Simulation summary

AuRhO2 in P63/mmc; DFT-HSE06; theoretical band gap 1.72 eV
cubic Mg$_3$NSb in Pm$\bar{3}$m, #221; PBEsol0; theoretical band gap 2.10 eV [lab value: Mg3NSb (Pm-3m): smallest direct gap 1.3 eV (film, 295 K, optical absorption onset)]
orthorhombic V$_5$Fe in Cmmm, #65; r2SCAN+rVV10; theoretical band gap 0.00 eV
rhombohedral NaScSe$_2$ in R$\bar{3}$m, #166; DFT (LDA); theoretical band gap 1.15 eV